{"formula": "ordered Sc0.5In0.5N", "sg": "P3m1", "case": "(0001) biaxial strain, ε∥ = +1.5%, ε⊥ = 0", "xc": "B3LYP", "calculated energy band gap [eV]": 2.81}
{"formula": "pseudobrookite MgTi2O5", "case": "ε_biax = -2% in the (001) plane", "xc": "DFT-LDA", "calculated energy band gap [eV]": 2.77, "measured": "unstrained MgTi2O5 (Cmcm): band gap 3.6 eV (298 K)"}
{"formula": "Ba2YNbO6", "sg": "Fm-3m", "xc": "DFT (PBE)", "calculated energy band gap [eV]": 3.00, "measured": "band gap 3.8 eV (powder, diffuse reflectance)"}
{"formula": "Pb2HfTiO6", "sg": "P4/mmm", "xc": "HSE06 hybrid DFT", "calculated energy band gap [eV]": 2.82}
{"formula": "Zr3SiO8", "sg": "P2/m", "xc": "HSE06@PBE", "calculated energy band gap [eV]": 4.65}
{"formula": "YLuSi2O7", "sg": "C2", "case": "on the lattice of LuInSi2O7", "xc": "DFT (PBEsol)", "calculated energy band gap [eV]": 4.90}
{"formula": "K2NiAs2", "sg": "Cmcm", "xc": "HSEsol", "calculated energy band gap [eV]": 1.37}
{"formula": "Ti2N2FBr", "sg": "Pmm2", "xc": "GW (G₀W₀@PBE)", "calculated energy band gap [eV]": 1.55}